Computed values

Mg2CdZnSe4 (magnesium cadmium zinc selenide) (Cm, #8) / DFT-PBEsol (remark: without LO-TO splitting) / highest phonon wavenumber at q = 0 (without LO–TO splitting): 294 cm⁻¹
VPt2Ga intermetallic (Fm-3m, #225) / DFT-PBEsol (remark: without LO-TO splitting) / highest phonon wavenumber at q = 0 (without LO–TO splitting): 201 cm⁻¹
BiSBr (P2_1/m, #11) / HSE06+D3 (remark: without LO-TO splitting) / highest phonon wavenumber at q = 0 (without LO–TO splitting): 278 cm⁻¹; vs experiment: BiSBr (Pnma): highest zone-centre phonon 287 cm⁻¹ (at room temperature, by Raman spectroscopy, on crystals)
Ti2VSi3 (titanium vanadium silicide) (Amm2, #38), (100)-plane biaxial strain: -1.6% / DFT-PBEsol (remark: without LO-TO splitting) / highest phonon wavenumber at q = 0 (without LO–TO splitting): 416 cm⁻¹